Simulation summary

compound & space group & system & experiment & functional & remark & result \\
\hline
monoclinic Hf$_2$TiS$_6$ & C2/m & neutral vacant hafnium site, simulation box of 27 atoms & - & GGA-PBEsol & doubtful: the moment doesn't fit the electron count, so bands are partly filled on this k-mesh & theoretical largest spacing between adjacent energy levels near the Fermi level 0.389 eV; theoretical energy gap between occupied and unoccupied states 0.000 eV \\
tetragonal rutile SnO$_2$(001) slab & - & thickness t = 8.0 Å & bulk SnO2 (rutile, P42/mnm): band gap 3.8 eV (powder, UV-vis-NIR diffuse reflectance) & GGA-PBEsol & - & theoretical E$_{gap}$ 0.59 eV \\